First-principles data

* MnGe (space group P213), +1.5% uniaxial strain along [001]: PBEsol N(E) within ~0.2 eV of EF 0.653 states/eV per atom, spin polarisation near the Fermi level 8.53 %, largest atomic spin magnetic moment 2.011 μ_B, strain-induced change in total energy 1.934 meV/atom, tension-positive uniaxial stress 3.438 GPa; vs experimental value: unstrained MnGe (B20 cubic, P213): ordered moment 1.83 μB (for Mn, 10 K, neutron powder diffraction)
* LiCuPdLa (space group R3m, #160), applied [11-20]–[1-100] shear of +1.2%: PBEsol N(E) within ~0.2 eV of EF 0.500 states/eV per atom, ⟨vF⟩ 4.294 10⁵ m/s, strain-induced change in total energy 0.241 meV/atom, shear stress σs 0.327 GPa
* BiSnIn (space group Cm, #8): PBEsol N(E) within ~0.2 eV of EF 0.509 states/eV per atom, ⟨vF⟩ 8.267 10⁵ m/s
* CuPt7 (space group Fm-3m, #225): MN15-L N(E) within ~0.2 eV of EF 1.253 states/eV per atom